Computed values

When GaAlP2 [P3m1] (ε_[11-20] = -1%, uniaxial) is calculated with GFN1-xTB (tight binding), the ΔE vs. the undeformed cell is 0.703 meV atom⁻¹ and the σ (uniaxial, tension positive) is -1.047 GPa.
When Ba2SnTiO6 [P4/mmm] is calculated with r2SCAN, the a is 4.074 Å, the lattice constant c is 8.114 Å, the density ρ is 6.623 g/cc, the nearest-neighbor distance averaged over all atoms is 2.172 Å, the d_min(Sn–first shell) is 2.037 Å and the d_max from Sn to its first coordination shell is 2.101 Å.
When a nanosheet of CdMgCl4 is calculated with PBE+D3(BJ), the calculated band gap Eg is 4.2 eV.
We ran rev-vdW-DF2 on PbGe2SnTe5 [P3m1] (at 1 GPa) and found that its volume per atom is 29 Å^3/atom.
We ran PET-OMat-S (machine-learned potential) on Hg2Zn2S3Te [P3m1] and found that its bulk modulus B is 49 GPa.
When MnFe2Ni9 [P-3m1] is calculated with MEAM (force field), the single-crystal elastic constant C44 is 73.51 GPa.
When Cd3ZnO4 [Cm] is calculated with LDA, the density ρ is 6.667 g/cc, the nearest-neighbor distance averaged over all atoms is 2.052 Å, the a is 11.52 Å, the cell length b is 3.412 Å, the lattice constant c is 5.999 Å and the conventional-cell β is 99.61 degrees.
We ran PBEsol on Pb2SbVO6 [Pmm2] (ε_[010] = +0.5%, uniaxial) and found that its d_max from O to its first coordination shell is 2.118 Å and its average transverse strain is -0.197 %.
When TaV3O8 [Cmmm] is calculated with PBE, the volume per atom is 11 Å^3/atom.
When Ga4Br7 [R-3m] (+1.5% biaxial strain in the (0001) plane, other dimensions held) is calculated with LDA, the calculated minimum direct energy gap is 1.983 eV.
We ran MACE-MPA-0 (machine-learned potential) on Sr4Fe4O11 [Cmmm] (-3% uniaxial strain along [001]) and found that its volume per atom is 13 Å^3/atom. Experiment gives unstrained Sr4Fe4O11 (Cmmm) a volume of 12.17 Å³/atom (diffraction).
We ran PBEsol on Cu2NiSn [Fm-3m] and found that its heat of formation is 0.0 eV per atom. Experiment gives Cu2NiSn (alloy, Fm-3m) a formation enthalpy of -0.1461 eV/atom (298 K, tin solution drop calorimetry).